Computed values

PET-OMAD-S+D3(BJ) (machine-learned potential) predicts that a (11-20)-oriented surface of Zn4CdSe3Te2 [R3m, no. 160] (4.2-Å-thick slab) has a γ_surf of 0.46 J/m^2.
r2SCAN+rVV10 predicts that Bi(Se) (site 3 of 4) in tantalum niobium tungsten selenide TaNbW2Se8 [Pmm2, no. 25] (1 out of 16) (remark: doubtful: it includes the strain energy of another functional's geometry) has a substitution energy E_sub of 2.01 eV.
DFT-PBE predicts that Bi substituting for Cd in CdNiTi2O6 [R3] (1 in 4) has a calculated HOMO-LUMO gap of 0.000 eV.
DFT-PBE gives a (010)-oriented surface of platinum nickel germanide PtNiGe2 [Pmc2_1, no. 26] (12.1-Å-thick slab) a γ_surf of 1.56 J/m^2.
DFT (LDA) predicts that a sheet of PbSnI6 [R3] (2 layers) has a cleaving energy of 0.17 J/m^2.
DFT-PBE gives the (100) surface of SrAl4 [I4/mmm] (4.4 Å film) a WF of 3.29 eV. When SrAl4 (body-centred tetragonal, I4/mmm) is measured, the work function is 3.05 eV (film, (001) face, UPS secondary electron cutoff).
DFT (LDA) gives P substituting for C in a sheet of C (12.5% P) (remark: doubtful) a WF of 4.57 eV.
DFT-PBEsol gives a (100)-oriented surface of platinum fluoride PtF4 [Fdd2, no. 43] (7.0-Å-thick slab) a mean nearest-neighbor separation of 1.877 Å, a film thickness (nucleus to nucleus) of 7.107 Å and a shortest nearest-neighbor distance of 1.845 Å.
DFT-PBE predicts that the (110) surface of MoCrAl [I4mm] (8.7 Å film) (remark: doubtful) has a WF of 4.87 eV.
DFT-PBEsol gives P(O) (site 7 of 8) in hafnium zirconium titanium oxide HfZrTi2O8 [Pm, no. 6] (1 out of 16) a total magnetic moment per cell of 1 Bohr magnetons and a highest spin moment of any atom of 0.380 Bohr magnetons.
DFT-PBEsol gives the (11-20) surface of TiV3Al2C2 [P3m1] (4.4 Å film) a calculated energy gap of 0.00 eV.
DFT-PBEsol predicts that ScInAlGaO6 [Cm] has an In2AlGaO6–Sc2AlGaO6 mixing energy (Cm endmembers as reference) of 5.983 meV per atom.